Simulation summary

| compound | symmetry | case | method | remark | theoretical energy band gap [eV] | observed |
|---|---|---|---|---|---|---|
| V6Cr5Ga | Immm | - | DFT (PBEsol) | - | 0.0 | - |
| Ti₄MoGeSi₂ | Imm2 | -1.2% biaxial strain in the (001) plane | hybrid DFT (HSE06) | - | 0.0 | - |
| TiSi3NbC5 | P3m1 | +1% uniaxial strain along [0001] | DFT (r2SCAN) | - | 0.0 | - |
| CdZnTe2 | R3m | -3% biaxial strain in the (0001) plane | HSE06@PBE | - | 1.6 | - |
| L12 NbRu3 | Pm-3m | - | vdW-DF3-opt1 | - | 0.0 | NbRu3 (phase not stated): band gap = 0 eV (a metal, no gap) |
| ordered BaZr₀.₇₅Ti₀.₂₅O₃ | P4/mmm | at 2 GPa | DFT (PBEsol) | - | 1.9 | - |
| RbSnTe2 | I4/mcm | - | hybrid DFT (HSE06) | - | 0.0 | - |
| Pd6SbTe2 | I4mm | -1% biaxial strain in the (001) plane | PBEsol+DMFT | - | 0.0 | - |
| Ti₃MoRu₃Co | P4mm | +2% biaxial strain in the (100) plane | DFT (r2SCAN) | - | 0.0 | - |
| Pb2PdO3 | Immm | - | DFT (PBEsol) | - | 0.0 | - |
| BaIrF₆ (barium hexafluoroiridate(IV)) | R-3m | -1.5% uniaxial strain along [11-20] | DFT (r2SCAN) | doubtful | 0.0 | - |
| MgBiF₆ | C2/m | - | rev-vdW-DF2 | - | 0.0 | - |
| AsSb | Fm-3m | - | HSE06+D3(BJ) | - | 0.0 | AsSb (R3m): band gap = 0 eV (metallic, no gap) |
| BeTe (beryllium telluride) | P-3m1 | - | r²SCAN+D3(BJ) | - | 2.2 | BeTe (F-43m): band gap = 2.8 eV |
| WAg | Pm-3m | at 3 GPa | PBEsol+SOC | - | 0.0 | - |
| UNiP₂ | P4/nmm | - | DFT (PBEsol) | - | 0.0 | - |
| Ni2AuCuSn4 | P-3m1 | - | DFT (r2SCAN) | - | 0.0 | - |
| Cd3S2Te | Cm | P1 order | mBJ | - | 1.8 | - |
| PbSn₂S₃ | P-3m1 | -0.75% uniaxial strain along [1-100] | hybrid DFT (HSE06) | - | 0.0 | - |
| Hf5Ni4Ge | P4/mmm | - | DFT (PBEsol) | - | 0.0 | - |
| α-tetrathiafulvalene (C₆H₄S₄) | - | at 6 GPa | HSE06+D3(BJ) | - | 1.6 | - |
| PtCo₃Al₄ | P4/mmm | - | hybrid DFT (HSE06) | - | 0.0 | - |
| Pb₃Hg₂S₄Te | R3m | - | hybrid DFT (HSE06) | - | 0.3 | - |
| HfNiAl | P-62m | - | WC | - | 0.0 | - |